Calculated properties

According to HSEsol, cubic double perovskite barium zinc tungstate has a volume of 13.0 Å³/atom. Experimentally, it has a volume of 13.37 Å³/atom (diffraction). At the SCAN level, tausonite (STO) shows an energy of formation of -3.49 eV/atom. Experimentally, it has a formation enthalpy of -398.9 kcal/mol. According to PBE+D3, α-bismuth tantalate (remark: of the electrons alone, at long wavelengths) has a refractive index of 2.42 and a birefringence of 0.0925. According to r2SCAN, TaCl$_{4}$ (tantalum tetrachloride) [C2/m, #12] has a lattice constant a of 12.223 Å, a lattice constant b of 6.782 Å, a lattice constant c of 8.395 Å and a cell angle β of 131.31 degrees. When it is measured, a = 11.898, b = 6.775, c = 8.145 Å (diffraction cell quoted from ICSD 402406, on the paper's own axes). At the r2SCAN level, Sr(OH)$_{2}$ (strontium hydroxide) [Pnma, #62] shows a cohesive energy of 4.39 eV per atom. At the r²SCANh level, cubic elpasolite Cs$_{2}$KMnF$_{6}$ shows a spin moment of Mn of 3.29 μB. According to vdW-DF2, α-VIr [Cmmm, #65] has a lattice constant a of 5.942 Å, a lattice constant b of 6.919 Å and a lattice constant c of 2.879 Å. When it is measured, a = 5.791, b = 6.756, c = 2.796 Å (diffraction, on the paper's own axes). At the G₀W₀@r²SCAN level, alpha-cobalt iodide (at the r2SCAN+U+rVV10 geometry) shows a calculated band gap of 2.20 eV.